Simulation summary

According to rSCAN, wurtzite ZnS (space group P63mc) has a theoretical band gap of 2.61 eV. Experimentally, it has a band gap of 3.91 eV (2H, 2 K, gap at Gamma).
At the GGA-PBE level, the copper hafnium tungsten oxide Cu2HfWO6 (space group R-3, #148) shows a theoretical band gap of 0.59 eV.
According to GGA-PBEsol, As3Se2S (space group P-3m1, #164) (at 15 GPa) has a theoretical band gap of 0.00 eV.
At the GW (G₀W₀@LDA) level, ordered In0.5Al0.5Sb (space group P3m1, #156) shows a theoretical band gap of 0.86 eV.
According to r2SCANh, the lead zirconium titanium oxide Pb3ZrTi2O9 (space group Pm, #6) has a theoretical band gap of 3.16 eV.
At the LDA level, MgZnO2 (space group P3m1) (+3% uniaxial strain along [11-20], other dimensions held) shows a theoretical band gap of 1.62 eV. Measurements on MgZnO2 (alloy, P63mc) find a band gap of 4.5 eV (film).
At the HSE06@PBE level, WMoSe4 (space group P-6m2) (+2% biaxial strain in the (0001) plane) (remark: doubtful: the k-points may have missed a band edge, or a crossing of bands) shows a theoretical band gap of 1.27 eV. When Mo0.5W0.5Se2 (monolayer, P63/mmc) is measured, the optical gap is 1.57 eV (monolayer, 300 K, photoluminescence).
At the HSE level, aragonite-type lanthanum borate (at 3 GPa) shows a theoretical band gap of 6.87 eV.
According to GGA-PBEsol, a 2D sheet of gallium(II) sulfide (GaS) (in-plane εxx = εyy = +3%) has a theoretical band gap of 1.77 eV.
At the HSE06@PBE level, zinc germanium nitride (ZnGeN2) (space group Pna21, #33) (in the ZnSiN2 lattice) shows a theoretical band gap of 3.95 eV. Experimentally, ZnGeN2 (Pna21) has a band gap of 3.4 eV (vapor-liquid-solid grown, photoluminescence).
At the revTPSS level, W3Ta (space group P2/m) (on the lattice of W3Mo) shows a theoretical band gap of 0.00 eV.
According to HSE06@PBE, ordered Sn0.2Si0.8C (space group Imm2, #44) has a theoretical band gap of 1.72 eV.
At the PW91 level, Si2CGe (space group Pm, #6) (at 1.5 GPa) shows a theoretical band gap of 0.00 eV.
According to PW91, ordered AlP0.5Sb0.5 (space group R3m, #160) ((11-20)-plane biaxial strain: -2.4%, cell clamped out of plane) has a theoretical band gap of 0.22 eV.
At the vdW-DF level, the strontium hafnium tin oxide Sr2HfSnO6 (space group I4/m, #87) ((001)-plane biaxial strain: -1.5%, cell clamped out of plane) shows a theoretical band gap of 4.57 eV.
At the HSE06@PBE level, a 2D sheet of MoTe4Br (uniaxial strain εyy = +1%, y in-plane and ⊥ shortest lattice vector) shows a theoretical band gap of 1.49 eV.